With MACE-MPA-0 (machine-learned potential), we obtain for ScCd₄ (I4/m, #87) (-3% uniaxial strain along [001], other dimensions held) an elastic strain energy of 4.905 meV per atom and a σ_uniaxial (tensile > 0) of -2.449 GPa. Calculations on HfSiC₂ (P3m1, #156) with DFT-PBEsol (remark: doubtful) yield a relative permittivity εr (electronic contribution, averaged over directions) of 14.25 and a n∞ (orientational average) of 3.775. Calculations on Ba₂CaTeO₆ (Fm3̄m, #225) (at 3 GPa) with DFT-PBE (remark: doubtful) yield a harmonic average of the effective mass of holes over crystal directions of 1.551 mₑ. With SevenNet-0 (machine-learned potential), we obtain for Mn5FeGe2 (Amm2) a formation energy from the elements of -0.09 eV atom⁻¹. Calculations on Mg₅STe₄ (R3m, #160) with PET-MAD-S 1.6 (machine-learned potential) yield a formation energy from the elements of -1.16 eV atom⁻¹. Calculations on VFeBi (F4̄3m, #216) with DFT-PBEsol yield a formation energy from the elements of 0.13 eV atom⁻¹. Calculations on Ba₂PbSnO₆ (I4/m, #87) (at 6 GPa) with HSE06@PBE yield a theoretical direct band gap of 1.426 eV. Calculations on Ti₂TaRu₃ (P4/mmm, #123) with PET-OMAD-S (machine-learned potential) yield an elastic stiffness constant C44 of 89.88 GPa, a Poisson's ratio (Voigt–Reuss–Hill average) of 0.320, a longitudinal wave speed cL in a polycrystal of 5.546 km/s, a polycrystalline shear wave velocity of 2.852 km/s and a Debye temperature from elastic constants of 389.2 K. With PET-OMat-S (machine-learned potential), we obtain for vacancy-ordered double perovskite Cs₂SnBr₆ (Fm3̄m, #225) a longitudinal wave speed cL in a polycrystal of 1.800 km/s, a polycrystalline shear wave velocity of 0.964 km/s and a Debye temperature from elastic constants of 93.85 K. Calculations on Mn₂PI (R3̄m, #166) (on the lattice of Mn2PBr) with DFT-r2SCAN yield a mean density of states in a window of roughly ±0.2 eV centred on EF of 0.473 states/eV per atom, an average band velocity magnitude at EF of 3.354 10⁵ m/s, a spin polarization ratio near the Fermi energy of 48.81 % and a largest local magnetic moment (spin contribution) of 3.035 Bohr magnetons. With GFN1-xTB (tight binding), we obtain for TaSi₃C₄ (P3m1, #156) (-1.6% uniaxial strain along [0001]) a mean density of states in a window of roughly ±0.2 eV centred on EF of 0.443 states/eV per atom, an elastic strain energy of 3.084 meV per atom and a σ_uniaxial (tensile > 0) of -5.346 GPa. In the lab, unstrained Al4C3 (R-3m) shows a volume of 11.42 Å³/atom (diffraction). With DFT-r2SCAN, we obtain for rhombohedral Al4C3 (R-3m) (-1.5% biaxial strain in the (0001) plane) a mean atomic volume of 11.1 Å^3/atom. With LAK, we obtain for Ca2FeTaO6 (P4/mmm) (remark: doubtful) a net spin moment of 0.49 μ_B/atom. With vdW-DF-cx, we obtain for TiHf₂NbO₈ (P2, #3) (+0.75% uniaxial strain along [010]) a net spin moment of 0.06 μ_B/atom. In the lab, unstrained YSe (Fm-3m) shows a volume of 23.19 Å³/atom (diffraction). With MACE-MPA-0 (machine-learned potential), we obtain for B1 YSe (-1.2% biaxial strain in the (001) plane) a mean atomic volume of 23.6 Å^3/atom. With PET-OMat-S (machine-learned potential), we obtain for Mn₅Co₄Pd (P4/mmm, #123) an elastic stiffness constant C44 of 103.3 GPa, a Poisson's ratio (Voigt–Reuss–Hill average) of 0.317, a longitudinal wave speed cL in a polycrystal of 5.943 km/s, a polycrystalline shear wave velocity of 3.078 km/s and a Debye temperature from elastic constants of 444.1 K. With PBE+D3, we obtain for MgZnO₂ (P3m1, #156) a mean atomic volume of 12.2 Å^3/atom. Calculations on Cd₂Bi (P6/mmm, #191) (on the lattice of In2Bi) with DFT-PBEsol yield an average band velocity magnitude at EF of 8.586 10⁵ m/s. With EAM (force field), we obtain for α-Ti (P6₃/mmc, #194) (remark: without LO-TO splitting) a maximum zone-center phonon frequency (no LO-TO splitting) of 317 cm⁻¹. With PBE+U, we obtain for Eu₄Fe₃C₆ (R3̄m, #166) a net spin moment of 1.97 μ_B/atom. Calculations on Mn3Co2O5 (R-3m) with DFT (LDA) yield a net spin moment of 1.85 μ_B/atom. With DFT-PBEsol, we obtain for MnAs (Pnma, #62) a mean atomic volume of 13.6 Å^3/atom. With PBE+D3(BJ), we obtain for LiVNBr (P6̄m2, #187) (on the lattice of LiVNCl) an average nearest-neighbour interatomic distance of 2.156 Å and an average Br-site bond length (3 nearest neighbors) of 2.489 Å. With HSEsol, we obtain for TiGe (F4̄3m, #216) a theoretical VBM–CBM gap of 0.63 eV. As measured, BP (zincblende, F-43m) has a Debye temperature of 1025 K. With optB88-vdW, we obtain for wurtzite BP a longitudinal wave speed cL in a polycrystal of 11.34 km/s, a polycrystalline shear wave velocity of 7.473 km/s and a Debye temperature from elastic constants of 1069 K. Calculations on SbBN₂ (Cmm2, #35) with r2SCAN+rVV10 yield a mean atomic volume of 12.3 Å^3/atom. Calculations on Ru₂Cu (P4/mmm, #123) (on the lattice of Al2Cu) with LDA (VWN) yield a net spin moment of 0.00 μ_B/atom. Calculations on Sn₂Ge₃SiN₈ (Cm, #8) (+2.4% uniaxial strain along [001]) with DFT-PBEsol yield a theoretical VBM–CBM gap of 0.94 eV. With rigid-ion Morse (force field), we obtain for Sn₂GeSiO₈ (P2/m, #10) a shear modulus (VRH average) of 129.2 GPa, a Hill-averaged Young's modulus of 331.2 GPa, a Poisson's ratio (Voigt–Reuss–Hill average) of 0.282, a longitudinal wave speed cL in a polycrystal of 8.265 km/s, a polycrystalline shear wave velocity of 4.554 km/s and a Debye temperature from elastic constants of 693.2 K. With DFT-PBE, we obtain for CrAgSi (Pnma, #62) a net spin moment of 0.99 μ_B/atom. With DFT-r2SCAN, we obtain for Sr₃Bi₂O₈ (R3̄m, #166) a harmonic average of the effective mass of holes over crystal directions of 0.942 mₑ. Calculations on TaTi₂C₂Si (P6̄m2, #187) (-0.8% uniaxial strain along [11-20]) with DFT-r2SCAN yield a mean density of states in a window of roughly ±0.4 eV centred on EF of 0.355 states/eV per atom, an elastic strain energy of 0.746 meV per atom and a σ_uniaxial (tensile > 0) of -2.177 GPa.